Computed values

We ran GGA-PBEsol on Pb2Ti4O9F2 [C2/m, no. 12] and found that its lattice parameter a is 14.73 Å, its unit-cell parameter b is 3.804 Å, its lattice constant c is 10.25 Å, its calculated density is 6.244 g/cc, its avg. NN distance rNN is 1.983 Å and its conventional unit cell angle β is 133.1 °. In the lab, it shows a = 14.63, b = 3.83 Å (powder, synchrotron X-ray Rietveld refinement, on the paper's own axes). We ran GGA-PBE on LiAgTa2O6 [R3] (-2% biaxial strain in the (0001) plane) and found that its lattice parameter a is 5.312 Å, its lattice constant c is 14.20 Å, its calculated density is 8.221 g/cc, its avg. NN distance rNN is 1.998 Å, its minimum first-shell coordination distance d_min of Ta is 1.940 Å and its distance from Ta to its farthest first-shell neighbor is 2.074 Å. We ran GGA-PBE on Li2NbBiO6 [R3] and found that its hole effective mass mh* harmonically averaged over directions is 2.126 m_e. We ran HSE on ordered Na0.5Li0.5AsSe2 [Cm, no. 8] (+2% uniaxial strain along [010], other dimensions held) and found that its theoretical band gap Eg is 0.9 eV.